Calculated properties

Compound	Space group	System	Theory	Result	experimental value
I2Mg	R-3m	+1.5% biaxial strain in the (0001) plane	PBEsol+D3(BJ)	softest optical mode frequency at q = 0 (negative if unstable) 70.55 1/cm	-
C15 Laves phase BaPd2	-	-	PET-OMat-S (machine-learned potential)	softest optical mode frequency at q = 0 (negative if unstable) 81.51 1/cm	-
BaAl2ZrO6	P4/mmm	-	DFT-PBEsol	VRH shear modulus G 132.0 GPa; Hill-averaged Young's modulus 324.8 GPa; C11 342.4 GPa; C12 164.3 GPa; C13 110.9 GPa	-
rutile O2W	P42/mnm	+2.4% biaxial strain in the (001) plane, other dimensions held	PET-OMAD-S (machine-learned potential)	E_strained − E_unstrained 26.73 meV atom⁻¹; mean in-plane stress (negative in compression) 15.62 GPa	-
La-123 (Ba2Cu3LaO7)	-	-3% biaxial strain in the (001) plane	DFT-r2SCAN	a-axis lattice constant 3.764 Å; lattice parameter b 3.808 Å; c 12.06 Å; D_calc 6.876 g/cm^3; average distance from each atom to its closest neighbor 2.065 Å; min. Ba–1NN distance 2.692 Å	Ba2Cu3LaO7 (Pmmm): a = 3.897, b = 3.934, c = 11.791 Å (X-ray powder diffraction, on the paper's own axes)
Ti2WMoSi4	Pm	+1% biaxial strain in the (001) plane	SCAN	computed VBM–CBM gap 0.00 eV	-
Ba4O8SnTi	C2/m	-	rigid-ion Morse (force field)	compression modulus 101 GPa	-
Ni3Sn-type Al3La	P63/mmc	-	DFT-PBEsol	mean density of states in a window of roughly ±0.2 eV centred on E_F 0.319 states/eV per atom	-